Compound & Space group & Case & Theory & Remark & Top optical phonon [cm⁻¹] & measured \\
\hline
palladium gold silicide (PdAuSi4) & P4/mmm, tetragonal & - & PET-OMat-S (machine-learned potential) & without LO-TO splitting & 324 & - \\
InGa3Sb2As2 & P3m1, trigonal & - & PBEsol+D3 & without LO-TO splitting & 253 & - \\
indium gallium aluminum arsenide (In2Ga3Al2As7) & R3m, rhombohedral & - & PET-OMat-S (machine-learned potential) & without LO-TO splitting & 355 & - \\
Nb-W-Pd compound Nb6WPd & I4/mmm, tetragonal & - & DFT (PBEsol) & without LO-TO splitting & 240 & - \\
iron cobalt germanide (Fe2CoGe) & P4/mmm, tetragonal & - & DFT (PBEsol) & without LO-TO splitting & 293 & - \\
beryllium osmium germanide (Be4OsGe) & F-43m, cubic & - & MACE-MPA-0 (machine-learned potential) & without LO-TO splitting & 632 & - \\
CoNi2Si2 & I4/mmm & - & SevenNet-0 (machine-learned potential) & without LO-TO splitting & 598 & - \\
Ca-Sn-Bi compound CaSn2Bi2 & P6_3/mmc, hexagonal & - & DFT (PBEsol) & without LO-TO splitting & 157 & - \\
C24H16 & P2_1, monoclinic & external pressure of 4 GPa & r2SCAN+D3(BJ) & without LO-TO splitting & 3259 & - \\
gadolinium nickel gallium germanide (Gd2Ni8GaGe) & Immm, orthorhombic & - & PET-OMat-S (machine-learned potential) & without LO-TO splitting & 299 & - \\
Cu-Ru-Ni compound CuRu4Ni3 & P2/m, monoclinic & - & MACE-MPA-0 (machine-learned potential) & without LO-TO splitting & 229 & - \\
NaCl-type BaS & - & - & DFT (PBEsol) & without LO-TO splitting & 147 & highest zone-centre phonon 150 cm⁻¹ (infrared reflection TO mode) \\